Calculated properties

We ran PBEsol on TbTe2 (space group P4/nmm) (+2.25% biaxial strain in the (001) plane) and found that its a-axis lattice constant is 4.458 angstrom, its unit-cell parameter c is 8.772 angstrom, its theoretical density is 7.890 g/cc, its average nearest-neighbor distance ⟨dNN⟩ is 3.143 angstrom, its min. Te–1NN distance is 3.138 angstrom and its distance from tellurium to the furthest atom in its first coordination sphere is 3.286 angstrom.

We ran PBEsol on β-tin-type InSb (space group I-4m2) (-0.8% biaxial strain in the (001) plane) and found that its V/N is 26.3 A^3/atom. In the lab, unstrained InSb (F-43m) shows a volume of 33.85 Å³/atom (diffraction).

When tetragonal Zn₂HgMgTe₄ (space group P4̄m2, #115) is calculated with PBE+D3, the formation energy is -0.39 eV/atom.

When orthorhombic Ti₃CaBa₂O₉ (space group Cmmm, #65) ([001], [100] shear strain component = +1.2%) is calculated with rigid-ion Morse (force field), the E(ε) − E(0) is 0.695 meV atom⁻¹ and the shear stress τ is 1.503 GPa.

We ran PBE on CdMgSn2O6 (space group R3) (+1.2% biaxial strain in the (11-20) plane) and found that its V/N is 12.7 A^3/atom.

When orthorhombic Ni₂FeMn (space group Pmmm, #47) (ε_biax = +1% in the (001) plane) is calculated with PET-OMat-S (machine-learned potential) (remark: doubtful: it relaxed to a cell whose proportions differ from the given one's by over 8%), the E(ε) − E(0) is 1.941 meV atom⁻¹ and the average in-plane stress (tensile positive) is 2.682 GPa.

We ran PBE on orthorhombic SnHfO₄ (space group Cmmm, #65) (uniaxial [001] strain of +0.5%) and found that its V/N is 12.7 A^3/atom.

When monoclinic Pt₃TiSi₄ (space group Pm, #6) (-2.25% equibiaxial strain in (001), other strain components zero) is calculated with r2SCAN, the electronic DOS in a window of about ±0.2 eV centered on the Fermi energy is 0.496 states/eV per atom and the average in-plane stress (tensile positive) is -9.709 GPa.

When rhombohedral ReSTe (space group R3m, #160) is calculated with LDA, the formation energy is -0.10 eV/atom.

When TiGe (space group F-43m) is calculated with PBE, the calculated E_gap is 0.23 eV.

We ran PBE on monoclinic Si₃GeO₈ (space group C2, #5) and found that its a-axis lattice constant is 7.206 angstrom, its lattice parameter b is 7.203 angstrom, its unit-cell parameter c is 7.106 angstrom, its theoretical density is 2.565 g/cc, its average nearest-neighbor distance ⟨dNN⟩ is 1.639 angstrom and its β angle of the conventional unit cell is 90.29 degrees.

We ran MACE-MPA-0 (machine-learned potential) on delafossite CuTaN2 (space group R-3m) (+2.4% biaxial strain in the (0001) plane) and found that its V/N is 13.2 A^3/atom. When unstrained CuTaN2 (R-3m) is measured, the volume is 12.38 Å³/atom (293 K, diffraction).